Compound, Symmetry, Case, lab value, Functional, Remark, Result
LiAuTa2O6, R3, -, -, GGA-PBEsol, doubtful: it includes the strain energy of another functional's geometry, formation enthalpy -2.2 eV atom⁻¹
hexagonal MnTe, -, +2.4% biaxial strain in the (0001) plane, "unstrained MnTe (P63/mmc): ordered moment 4.62 μB (single crystal, for Mn, 2 K, single-crystal neutron diffraction)", WC, -, largest atomic spin magnetic moment 4.109 μ_B
TaVC, P-3m1, -, -, RPBE, -, computed VBM–CBM gap 0.0 eV
La3TaO7, Cmmm, -1% biaxial strain in the (001) plane, -, GGA-PBE, -, volume 15 A^3/atom